{"compound": "geikielite (MgTiO3)", "space_group": "R-3", "system": "-2.4% uniaxial strain along [1-100]", "method": "DD-PBE0", "computed smallest direct gap [eV]": 5.837, "experimental value": "unstrained MgTiO3 (geikielite, R-3): band gap = 3.7 eV"}
{"compound": "CdHgSTe", "space_group": "Cm", "system": "+3.6% shear strain between [010] and [001]", "method": "r2SCAN-L", "remark": "doubtful: the gap is so narrow that the bands may be crossed or inverted", "computed smallest direct gap [eV]": 0.124}
{"compound": "ScInSb2S6", "space_group": "R3m", "method": "HSE06", "computed smallest direct gap [eV]": 1.215}
{"compound": "MgS", "space_group": "F-43m", "method": "PBEsol", "computed smallest direct gap [eV]": 3.327}
{"compound": "ordered Si0.1Ge0.9", "space_group": "I-4m2", "system": "+1.6% uniaxial strain along [110], other dimensions held", "method": "r2SCAN0", "computed smallest direct gap [eV]": 1.587, "energy relative to the unstrained cell [meV/atom]": 2.572, "uniaxial stress, positive in tension [GPa]": 2.297}
{"compound": "YScInN3", "space_group": "P3m1", "system": "-1.5% biaxial strain in the (10-10) plane", "method": "SG4", "computed smallest direct gap [eV]": 1.908}
{"compound": "MgYNO", "space_group": "Pmc21", "system": "on the lattice of MgLaNO", "method": "HSE06", "computed smallest direct gap [eV]": 2.804}
{"compound": "CaCu2SiSe4", "space_group": "I-42m", "method": "r2SCAN", "computed smallest direct gap [eV]": 1.677}
{"compound": "Cd3ZnSe3Te", "space_group": "Pm", "system": "-1.6% biaxial strain in the (010) plane", "method": "r2SCAN+SOC", "computed smallest direct gap [eV]": 1.066}
{"compound": "ScI3", "space_group": "R-3", "system": "-3% biaxial strain in the (0001) plane", "method": "DD-RSH-CAM", "computed smallest direct gap [eV]": 3.894}
{"compound": "ScGaAlN3", "space_group": "I4mm", "system": "-1.6% uniaxial strain along [001]", "method": "HSE06", "computed smallest direct gap [eV]": 1.972}
{"compound": "CdZn2Se3", "space_group": "P3m1", "method": "r2SCAN", "computed smallest direct gap [eV]": 1.315}
{"compound": "Cd2Mg3ZnTe6", "space_group": "P1", "method": "HSE06", "computed smallest direct gap [eV]": 2.381}
{"compound": "ordered Sr0.2Ca0.8S", "space_group": "C2/m", "method": "BLYP", "computed smallest direct gap [eV]": 3.010}
{"compound": "ScYAlN3", "space_group": "P-3m1", "system": "on the lattice of ScInAlN3", "method": "r2SCAN", "computed smallest direct gap [eV]": 1.330}
{"compound": "CaIn2O4", "space_group": "Cmcm", "system": "+1.5% biaxial strain in the (100) plane, other dimensions held", "method": "r2SCAN", "computed smallest direct gap [eV]": 2.257, "experimental value": "unstrained CaIn2O4 (orthorhombic, Pnma): band gap = 3.88 eV (powder, diffuse reflectance)"}
{"compound": "2H-GaAs", "system": "+6.75% shear strain between [0001] and [11-20]", "method": "LDA", "computed smallest direct gap [eV]": 0.340, "experimental value": "unstrained GaAs (cubic, F-43m): band gap = 1.35 eV"}
{"compound": "rocksalt AlN", "system": "+1.2% shear strain between [110] and [001]", "method": "TPSSh", "computed smallest direct gap [eV]": 6.715, "experimental value": "AlN (F-43m): smallest direct gap = 5.93 eV (film, spectroscopic ellipsometry)"}
{"compound": "RbCa2Cl5", "space_group": "Immm", "method": "ωB97X", "computed smallest direct gap [eV]": 11.12}
{"compound": "Ba3HfZr2O9", "space_group": "P-3m1", "system": "+3.38% shear strain between [0001] and [11-20]", "method": "MN15-L", "computed smallest direct gap [eV]": 4.179}
{"compound": "SrSiF6", "space_group": "Fm-3m", "method": "DSH+SOC", "computed smallest direct gap [eV]": 14.39}
{"compound": "YNaO2", "space_group": "R-3m", "system": "on the lattice of YCuO2", "method": "B1WC", "computed smallest direct gap [eV]": 3.295}
{"compound": "K2GaH5", "space_group": "P4/mmm", "method": "HSE06", "computed smallest direct gap [eV]": 2.501}
{"compound": "Ag2ZnGeTe4", "space_group": "I-4", "system": "+3.6% shear strain between [100] and [001]", "method": "revTPSS", "computed smallest direct gap [eV]": 0.172}
{"compound": "Ba2ScAuO6", "space_group": "Fm-3m", "method": "HLE16", "computed smallest direct gap [eV]": 0.816}
{"compound": "SrCaAgSb", "space_group": "F-43m", "method": "evGW0@r2SCAN", "remark": "doubtful: the gap is so narrow that the bands may be crossed or inverted", "computed smallest direct gap [eV]": 0.097}
{"compound": "YCuS2", "space_group": "P3m1", "method": "r2SCAN", "computed smallest direct gap [eV]": 2.251}
{"compound": "wolframite-type MgMoO4", "system": "at 6 GPa", "method": "HSE06", "computed smallest direct gap [eV]": 4.136, "experimental value": "MgMoO4 (C2/m): optical gap = 4.97 eV (the energy at which the edge's Urbach tails converge, from 100 to 500 K, by optical absorption, on a single crystal)"}
{"compound": "ordered Ga0.5Al0.5N", "space_group": "Pmmn", "system": "+4.5% shear strain between [010] and [001]", "method": "r2SCAN", "computed smallest direct gap [eV]": 2.814}
{"compound": "InGa2P3", "space_group": "I-4m2", "method": "HSE06", "computed smallest direct gap [eV]": 2.103}
{"compound": "AgCuZnSiSe4", "space_group": "I-4", "system": "+1% biaxial strain in the (100) plane", "method": "HSE06", "computed smallest direct gap [eV]": 1.412, "energy relative to the unstrained cell [meV/atom]": 0.985, "mean in-plane stress, positive in tension [GPa]": 0.677}
{"compound": "Fr2RbBiH2F4", "space_group": "I4/mmm", "method": "HSE06", "computed smallest direct gap [eV]": 3.366}